Computed values

MgAlSc8Cd2Zn4 (P2/m)
functional: DFT (r2SCAN)
density of states within about 0.4 eV of the Fermi level: 0.733 states/eV per atom

MgMn2NP (No. 63)
functional: DFT (PBEsol)
volume: 11.1 Å³/atom

HgSiSe (No. 156)
functional: DFT (PBEsol)
volume: 21.4 Å³/atom

InGaO3 (No. 15)
functional: DFT (r2SCAN)
formation energy: -1.99 eV/atom

NaCaIrH6 (No. 129)
functional: DFT (LDA)
energy relative to the F-43m order: 7.948 meV/atom

Ba3SrGe2O6 (No. 164)
functional: DFT (PBEsol)
volume: 18.2 Å³/atom

HgBrI (Cmc21), at 4 GPa
functional: DD-RSH-CAM
computed band gap: 2.34 eV
observed: HgBrI (alloy, Cmc21) at ambient pressure: band gap = 2.7 eV (approximate absorption edge from UV-vis diffuse reflectance)

CuHg2GaSe4 (Cm)
functional: PET-OMAD-S (machine-learned potential)
bulk modulus: 52 GPa

Ta8Co (No. 139), -1% (001) biaxial strain
functional: hybrid DFT (HSE06)
volume: 17.0 Å³/atom

Gd2CuO4 (I4/mmm), at 8 GPa
functional: r²SCAN-L
density of states within about 0.2 eV of the Fermi level: 0.101 states/eV per atom
spin polarisation near the Fermi level: 7.45 %
largest spin moment on one atom: 6.724 μB

NS2 (P42nm), at 2 GPa
functional: rev-vdW-DF2
volume: 17.5 Å³/atom

ZnVAlO4 (No. 74), NSP calculation
functional: BEEF-vdW
remark: doubtful: it includes the strain energy of another functional's geometry
energy relative to the ferromagnetic start: 649.1 meV per V atom